First-principles data

tetragonal Co3Fe2Ni3 in P-4m2, tetragonal, -2.4% biaxial strain in the (001) plane, other dimensions held | DFT-PBEsol | nearest-neighbor distance averaged over all atoms 2.419 Å | distance from cobalt to the closest atom in its first coordination shell 2.419 Å | longest center-to-vertex distance in the Co coordination polyhedron 2.433 Å
tetragonal F5In2Na3 in I4/mmm, tetragonal | SevenNet-l3i5 (machine-learned potential) (remark: without LO-TO splitting) | highest optical phonon frequency at Γ 380 cm⁻¹
chalcopyrite MgN2Si, -0.8% uniaxial strain along [001] | PET-OMAD-S (machine-learned potential) | V/N 11 Å3/atom
tetragonal Ag3Co3Fe2 in P4mm, tetragonal, +1.2% uniaxial strain along [100] | DFT-PBE | total magnetic moment per atom 1.3 μ_B/atom
tetragonal AgCdHf2 in P4mm, tetragonal | PET-OMAD-S (machine-learned potential) | Voigt–Reuss–Hill shear modulus 43.21 GPa | Young's modulus (Voigt–Reuss–Hill average) 112.9 GPa | elastic tensor component C11 151.2 GPa | elastic tensor component C12 54.05 GPa | elastic tensor component C13 83.44 GPa | elastic tensor component C33 132.6 GPa
cubic CdLi2Pb in Fm-3m, cubic | PBE+D3 | V/N 19 Å3/atom; vs observed: volume = 18.71 Å³/atom (diffraction)
hexagonal SeZn in P63mc, hexagonal | DFT-PBE | cell length a 4.053 Å | c-axis lattice parameter 33.11 Å | volumetric mass density 5.087 g/cm3 | nearest-neighbor distance averaged over all atoms 2.482 Å; vs observed: SeZn (zincblende, F-43m): density = 5.27 g/cm³
stishovite (O2Si), at 8 GPa | GW (G₀W₀@PBE) | calculated minimum direct band gap 8.336 eV; vs observed: O2Si (P42/mnm) at ambient pressure: optical gap = 8.75 eV (single crystal, 290 K, optical absorption threshold)
trigonal S4SnV in P3m1, trigonal, -2.25% biaxial strain in the (0001) plane, other dimensions held | DFT-r2SCAN | maximum local spin moment 1.247 μB
Zn5Sn in R32, at 10 GPa | DFT-PBE | relative volume variation -14.07 %
cubic ordered Sn0.625Si0.375 in P-43m, cubic | DFT-PBEsol (remark: doubtful) | Vickers hardness predicted by an empirical model 4.031 GPa | aggregate compressional wave velocity VP 4.346 km/s | transverse sound velocity vt of the polycrystalline aggregate 2.353 km/s | Debye temperature derived from elastic moduli 253.9 K
orthorhombic O6Sr2TiZr in Pmm2, orthorhombic, at 4 GPa | DFT-PBEsol (remark: doubtful) | mh* (harmonic average over directions) 1.371 m_0
trigonal SSeTeZn3 in P3m1, trigonal | PET-OMat-S (machine-learned potential) | formation enthalpy -0.6 eV per atom
tetragonal Ca2MnO6Ti in P4/mmm, tetragonal | DFT-PBEsol | V/N 11 Å3/atom
rhombohedral CNNb2 in R-3m, rhombohedral | PET-OMat-S (machine-learned potential) | V/N 11 Å3/atom
cubic BaKNbO6Ti in F-43m, cubic | DFT-r2SCAN | calculated energy band gap 2.0 eV